PdAuSn$_{8}$ (C222, no. 21) (+1.6% uniaxial strain along [010], other dimensions held) was studied in DFT (PBE), where its density of states within about 0.2 eV of the Fermi level equals 0.394 states/eV per atom.

Cr$_{2}$SeTe (Pmn2$_{1}$, no. 31) was studied in DFT-LDA (remark: doubtful: it includes the strain energy of another functional's geometry), where its formation energy equals 0.0 eV/atom.

Mo2SeTe3 (P3m1) (-1% uniaxial strain along [0001]) was studied in DFT-LDA, where its volume equals 22 Å³/atom.

Within DFT (PBEsol), L12 AuCu$_{3}$ (Pm$\bar{3}$m, no. 221) (+1% uniaxial strain along [001]) (remark: without LO-TO splitting) is found to have a highest zone-center phonon frequency of 225 cm-1.

Within SCAN, ZnGeSe$_{2}$ (R$\bar{3}$m, no. 166) is found to have a calculated band gap of 0.0 eV.

Al$_{2}$InN$_{3}$ (P$\bar{3}$m1, no. 164) was studied in DFT (PBE), where its density equals 5.867 g/cm³, its mean distance to the nearest neighbour equals 2.112 Å, its lattice constant a equals 3.027 Å, its lattice constant c equals 7.519 Å and its mean distance from the Al site to its 6 nearest neighbours equals 2.086 Å.

Within DFT (PBEsol), ScBi2FeO6 (R3) (-0.5% biaxial strain in the (0001) plane) is found to have a volume of 13 Å³/atom.

TiFe$_{3}$O$_{6}$ (R3, no. 146) was studied in DFT (PBE), where its net magnetic moment equals 0.4 μB/atom.

Within DFT-LDA, SnGeSe$_{2}$ (Pm, no. 6) is found to have a volume of 24 Å³/atom.

Fe$_{2}$CoPt$_{2}$Ir$_{3}$ (Pmm2, no. 25) was studied in DFT (PBE), where its net magnetic moment equals 1.0 μB/atom.

Ti$_{2}$SeS (P$\bar{6}$m2, no. 187) was studied in DFT (PBEsol), where its lowest optical phonon at the zone centre (negative if imaginary) equals 208.0 cm⁻¹.

Within MACE-MPA-0 (machine-learned potential), cubic perovskite BaTiO$_{3}$ (started as Pm-3m) is found to have a volume of 13 Å³/atom. When it is measured, the volume is 13.61 Å³/atom (diffraction).

MnHg2Te3 (Cm) was studied in DFT (r2SCAN), where its largest spin moment on one atom equals 4.245 μB.

ZrTi$_{3}$O$_{8}$ (C2/m, no. 12) (+2% biaxial strain in the (001) plane) was studied in DFT-LDA, where its volume equals 11 Å³/atom.

Within DFT (PBEsol), Na$_{2}$LiAg$_{2}$F$_{5}$ (Imm2, no. 44) (at 12 GPa) is found to have a calculated band gap of 0.6 eV.

Within DFT-LDA, Sn$_{4}$TaGe$_{3}$ (P3m1, no. 156) is found to have a formation energy of 0.5 eV/atom.

Within SevenNet-0 (machine-learned potential), TiMoCN (R3m, no. 160) is found to have a shear modulus (Hill average) of 58.33 GPa, a Young's modulus (Hill average) of 162.8 GPa, an elastic constant C11 of 346.4 GPa, an elastic constant C12 of 251.6 GPa, an elastic constant C13 of 211.7 GPa and an elastic constant C33 of 311.0 GPa.

Within SevenNet-l3i5 (machine-learned potential), CoRu$_{2}$Si$_{6}$ (P$\bar{3}$m1, no. 164) is found to have a lowest optical phonon at the zone centre (negative if imaginary) of 101.4 cm⁻¹.

MnAs (P6$_{3}$/mmc, no. 194) was studied in DFT (PBE), where its net magnetic moment equals 1.3 μB/atom. Experiment gives it a saturation moment per atom of 1.7 μB (hexagonal NiAs-type, single crystal, 0 K, magnetization).

Within PET-MAD-S 1.6+D3(BJ) (machine-learned potential), zinc-blende SnSi (-4.5% biaxial strain in the (111) plane, other dimensions held) (remark: without LO-TO splitting) is found to have a highest zone-center phonon frequency of 388 cm-1.

TiVO$_{4}$ (P2$_{1}$/c, no. 14) (-1.5% biaxial strain in the (001) plane) was studied in hybrid DFT (HSE06), where its largest spin moment on one atom equals 0.990 μB.

Within DFT (PBE), Na$_{4}$LiBr$_{5}$ (I4/mmm, no. 139) (-1% uniaxial strain along [001]) is found to have a lowest optical phonon at the zone centre (negative if imaginary) of -104.5 cm⁻¹ and a mean electronic relative permittivity of 2.922.

Ni4GeSi3 (R3) (+3% biaxial strain in the (10-10) plane) was studied in DFT (PBE), where its volume equals 12 Å³/atom.

half-Heusler YPtSb was studied in DFT (PBE), where its lowest optical phonon at the zone centre (negative if imaginary) equals 122.3 cm⁻¹.